- NiIn2GeO6 (R3): r²SCAN+U closest Ge–O contact distance 1.88 Å, closest Ni–O contact distance 2.03 Å, closest In–O contact distance 2.10 Å
- C5H11NO (P21/c): r²SCAN+rVV10 volume 7.9 Å^3/atom; vs lab value: volume 8.53 Å³/atom (150 K, diffraction)